LuAuGe (space group P6₃mc, No. 186), +1.5% isotropic strain within the (0001) plane by DFT-PBEsol (remark: doubtful) → bulk resistivity at room temperature 57.9 μΩ cm; vs measured: unstrained LuAuGe (P63mc): resistivity = 90 μΩ cm (polycrystal, 300 K)
TiWRuCu (space group P4mm) by DFT-PBEsol → bulk resistivity at room temperature 18.6 μΩ cm
B2 SiRu by DFT-PBEsol → bulk resistivity at room temperature 4.4 μΩ cm
FeSi-type PtAl, pressure: 1.5 GPa by DFT-PBEsol → bulk resistivity at room temperature 24.2 μΩ cm; vs measured: PtAl (cubic chiral B20 (FeSi type), P213) at ambient pressure: resistivity = 51 μΩ cm (single crystal, 300 K, electrical transport)
AlB2-type magnesium diboride (space group P6/mmm, No. 191), pressure: 20 GPa by DFT-PBEsol (remark: doubtful) → bulk resistivity at room temperature 3.8 μΩ cm; vs measured: MgB2 (P6/mmm) at ambient pressure: resistivity = 9.6 μΩ cm (polycrystal, 300 K)
rock salt hafnium nitride (space group Fm-3m, No. 225), +1% isotropic strain within the (001) plane by DFT-PBEsol → bulk resistivity at room temperature 12.1 μΩ cm; vs measured: unstrained HfN (NaCl type, Fm-3m): resistivity = 32 μΩ cm
Au2AgIn (space group P3m1) by DFT-r2SCAN → bulk resistivity at room temperature 14.9 μΩ cm
B11 ZrAg (space group P4/nmm, No. 129) by DFT-PBEsol → bulk resistivity at room temperature 14.7 μΩ cm
lanthanum nickel borocarbide (space group I4/mmm, No. 139) by DFT-PBEsol → bulk resistivity at room temperature 14.8 μΩ cm
anti-CdI2-type tantalum hemicarbide, under uniaxial strain of +1% in the [0001] direction by DFT-r2SCAN → bulk resistivity at room temperature 14.9 μΩ cm; vs measured: unstrained Ta2C (P-3m1): resistivity = 49 μΩ cm (293 K)
TiRu₂Ta (space group P4/mmm, No. 123) by DFT-r2SCAN → bulk resistivity at room temperature 36.7 μΩ cm
fcc rubidium by DFT-r2SCAN → bulk resistivity at room temperature 4.5 μΩ cm; vs measured: Rb (Im-3m): resistivity = 12.1 μΩ cm (293 K)
bcc vanadium by DFT-PBEsol → bulk resistivity at room temperature 25.5 μΩ cm; vs measured: resistivity = 20.2 μΩ cm (300 K)
Li₃Al₂ (space group R-3m, No. 166), same cell size and shape as Li₃In₂ by DFT-PBEsol → bulk resistivity at room temperature 17.6 μΩ cm
rock-salt TaC (space group Fm-3m) by DFT-PBEsol → bulk resistivity at room temperature 15.0 μΩ cm; vs measured: resistivity = 30 μΩ cm (NaCl type)
HfIr3 (space group Pm-3m), -1.2% biaxial strain in the (001) plane by DFT-PBEsol → bulk resistivity at room temperature 9.8 μΩ cm